{"formula": "tetragonal PtPd3Ni4", "sg": "I4/mmm", "case": "(100)-oriented surface, 7.5 Å thin film", "xc": "DFT-r2SCAN", "magnetization M [μB/atom]": 0.7}
{"formula": "monoclinic La6NSe3S2", "sg": "C2/m", "xc": "HSEsol", "DOS within ~0.4 eV of EF [states/eV per atom]": 0.326}
{"formula": "orthorhombic VPd4Cu3", "sg": "Pmma", "case": "Mo at the vanadium position, substituted fraction x = 1/4", "xc": "DFT-PBEsol", "substitutional energy [eV]": 0.9}
{"formula": "monoclinic ZrTi3V2Si6", "sg": "Pm", "case": "neutral Si-on-Ti antisite (next to 8 Si and 4 Ti), supercell size: 24 atoms, reference: pure elements", "xc": "r²SCAN+SOC", "remark": "doubtful: it includes the strain energy of another functional's geometry", "formation enthalpy [eV]": 2.0}
{"formula": "orthorhombic ZrCuGa", "sg": "Imm2", "case": "neutral Ga monovacancy, simulation box of 24 atoms", "xc": "DFT-PBEsol", "DOS within ~0.4 eV of EF [states/eV per atom]": 0.734}
{"formula": "trigonal RuCoPbO6", "sg": "P312", "case": "neutral O monovacancy, simulation box of 27 atoms", "xc": "PBEsol+DMFT", "largest long-lived d-shell local moment in the paramagnetic state [μ_B]": 1.468, "largest instantaneous d-shell magnetic moment [μ_B]": 2.131}
{"formula": "tetragonal ScCoC2", "sg": "P4/nmm", "case": "(100)-oriented surface, 15.0 Å thin film", "xc": "DFT-HSE06", "computed bandgap [eV]": 0.0}
{"formula": "tetragonal MgPdAu6", "sg": "I4/mmm", "case": "(100)-oriented surface, 10.0 Å thin film", "xc": "BEEF-vdW", "computed bandgap [eV]": 0.0}
{"formula": "rhombohedral Pb7S6Se", "sg": "R-3", "case": "neutral Se-on-S antisite, supercell size: 28 atoms, reference: pure elements", "xc": "PET-MAD-S 1.6 (machine-learned potential)", "formation enthalpy [eV]": 0.1}
{"formula": "CaSiN2", "sg": "Pna21", "case": "O substituting for N (site 1 of 2), 1 in 16", "xc": "DFT-r2SCAN", "unit-cell edge length a [angstrom]": 5.403, "length of lattice vector b [angstrom]": 7.119, "unit-cell edge length c [angstrom]": 5.194, "average bond length at the dopant site (2 nearest neighbors) [angstrom]": 1.751, "relative change in mean atomic volume [%]": 0.797}
{"formula": "RhMn3Te8", "sg": "R-3m", "case": "sheet, 1 layer", "xc": "r²SCAN+rVV10", "E_vac − EF [eV]": 5.0}
{"formula": "tetragonal La2RuNi3Si4", "sg": "P-4m2", "case": "Cu at the Ru position, substituted fraction x = 1/4", "xc": "DFT-r2SCAN", "unit-cell edge length a [angstrom]": 4.082, "unit-cell edge length c [angstrom]": 9.821, "average bond length at the dopant site (4 nearest neighbors) [angstrom]": 2.398, "relative change in mean atomic volume [%]": -0.076}
{"formula": "orthorhombic RuNiGaAl", "sg": "Pmmm", "xc": "r²SCAN+rVV10", "E_f [eV per atom]": -0.6}
{"formula": "trigonal TaCrGaC", "sg": "P-3m1", "case": "Ge at the C position (next to 6 Cr), substituted fraction x = 1/8", "xc": "HISS", "remark": "doubtful: the cells may be in different spin or electronic states, so their differences needn't come from the stated change", "DOS within ~0.4 eV of EF [states/eV per atom]": 0.230}
{"formula": "rhombohedral LiCu3", "sg": "R-3m", "xc": "DFT-PBEsol", "mean atomic volume [Å^3/atom]": 11}
{"formula": "PtAu", "sg": "P63/mmc", "case": "(10-10) surface, 14.5 Å film", "xc": "DFT-r2SCAN", "computed bandgap [eV]": 0.0, "experiment": "bulk Au0.5Pt0.5 (alloy): band gap = 0 eV (metallic, no gap)"}
{"formula": "tetragonal TiNb8", "sg": "I4/mmm", "case": "Mo at the Nb position (next to 6 Nb and 2 Ti), substituted fraction x = 1/24", "xc": "r²SCAN+D3(BJ)", "substitutional energy [eV]": -0.3}
{"formula": "tetragonal AgAlTe2", "sg": "P-4m2", "xc": "DFT-HSE06", "mean atomic volume [Å^3/atom]": 31, "experiment": "AgAlTe2 (I-42d): volume = 29.31 Å³/atom (diffraction)"}
{"formula": "rhombohedral La8Co3Pd", "sg": "R-3m", "xc": "SOGGA", "E_f [eV per atom]": -0.1}
{"formula": "cubic Hf12Ir3Pt", "sg": "Fm-3", "xc": "DFT-PBEsol", "DOS within ~0.4 eV of EF [states/eV per atom]": 1.070, "ΔE_mix vs. Pm-3n Hf3Pt and Pm-3n Hf3Ir [meV atom⁻¹]": -0.453}
{"formula": "orthorhombic ordered Mg0.5Zn0.5O", "sg": "Cmmm", "case": "neutral O monovacancy (site 3 of 4), supercell size: 24 atoms, reference: pure elements", "xc": "DFT-HSE06", "remark": "doubtful: it includes the strain energy of another functional's geometry", "formation enthalpy [eV]": 5.1}
{"formula": "TaCoNi2", "case": "(100)-oriented slab, around 7 angstroms thick, outermost cobalt swapped out for manganese", "xc": "DFT-PBEsol", "DOS within ~0.2 eV of EF [states/eV per atom]": 0.876, "spin polarization near the Fermi level [%]": -0.07, "largest atomic spin magnetic moment [μ_B]": 3.522}
{"formula": "Ga2Te4Se", "sg": "C2/m", "xc": "DFT (LDA)", "electron band mass [m0]": 0.28}
{"formula": "cubic CrCo3", "sg": "Pm-3m", "xc": "DFT-r2SCAN", "average Fermi velocity [10⁵ m/s]": 2.787}